Within DFT (LDA), a two-dimensional crystal of Hf2 Se6 Ta1 (+0.8% biaxial strain in its plane) is found to have a DOS within ~0.2 eV of EF of 0.344 states/eV per atom.
Within GW (G₀W₀@PBE), Ga4Al2P5As (space group Pmm2) is found to have a theoretical energy gap of 2.04 eV.
Within DFT-PBEsol, B1 Ga1 P2 (space group R3m) (+1% uniaxial strain along [0001]) is found to have a cell parameter a of 3.503 Å, a length of lattice vector c of 17.76 Å, a mass per unit volume of 3.761 g cm⁻³, an average nearest-neighbor distance of 2.075 Å, a shortest B nearest-neighbour distance of 1.967 Å and a longest center-to-vertex distance in the B coordination polyhedron of 2.113 Å.
Within DFT (r2SCAN), a two-dimensional crystal of Bi1 Sc3 Se3 Te3 is found to have an average nearest-neighbor distance of 2.754 Å, a separation of the outermost nuclei along the surface normal of 7.135 Å, a cell parameter a of 4.068 Å, a cell parameter along the b axis of 7.118 Å and an average Sc-site bond length (6 nearest neighbors) of 2.861 Å.
Within HSE06@PBE, ordered Ge0.4Si0.6O2 (space group C2) is found to have a theoretical direct gap Eg,dir of 6.325 eV.
ZrTi2Nb2N5 (space group Imm2) was studied in DFT (r2SCAN) (remark: doubtful: it includes the strain energy of another functional's geometry), where its formation energy from the elements equals -1.60 eV per atom.
Within DFT-PBE, As1 Cl2 Cs1 Sr2 (space group P-6m2) is found to have a mh* (harmonic average over directions) of 0.755 m0.
S1 Se1 W1 (space group P-6m2) (-3% biaxial strain in the (0001) plane, other dimensions held) was studied in vdW-DF-cx (remark: doubtful), where its mh* (harmonic average over directions) equals 0.857 m0.
L11 NiCu (space group R-3m) was studied in DFT (LDA), where its mass per unit volume equals 9.740 g cm⁻³, its average nearest-neighbor distance equals 2.446 Å, its cell parameter a equals 2.446 Å, its length of lattice vector c equals 12.06 Å and its average Cu-site bond length (12 nearest neighbors) equals 2.452 Å.
SnSi4Ge5 (space group Cm) (-3% uniaxial strain along [001]) was studied in DFT (r2SCAN), where its cell parameter a equals 13.20 Å, its cell parameter along the b axis equals 4.018 Å, its length of lattice vector c equals 9.497 Å, its mass per unit volume equals 4.459 g cm⁻³, its average nearest-neighbor distance equals 2.387 Å and its shortest Si nearest-neighbour distance equals 2.349 Å.
Within HSE06@PBE, O6 Sn1 Sr1 Zr2 (space group Pmm2) is found to have a theoretical direct gap Eg,dir of 4.252 eV.
Within PBE+D3(BJ), ordered SnS0.75Se1.25 (space group Cm) (+2% biaxial strain in the (100) plane) is found to have a theoretical direct gap Eg,dir of 0.520 eV.
O4 Sn3 Zn1 (space group I4mm) (-2% uniaxial strain along [001]) was studied in PBE+D3(BJ), where its mh* (harmonic average over directions) equals 1.239 m0, its E_strain equals 1.016 meV per atom and its axial stress under uniaxial loading (tensile positive) equals -0.748 GPa.
Within DFT (LDA), Al1 B1 N2 (space group P3m1) (-1% biaxial strain in the (0001) plane) is found to have a me* of 0.50 m0.
Within DFT-PBEsol, Ag1 Se1 (space group F-43m) is found to have an incompressibility of 63 GPa.
Within SCAN, L12 VPt3 is found to have a magnetization M of 0.38 Bohr magnetons per atom. In experiments on it, the saturation moment per atom is 0.025 μB (4.2 K, high-field magnetization to 150 kOe).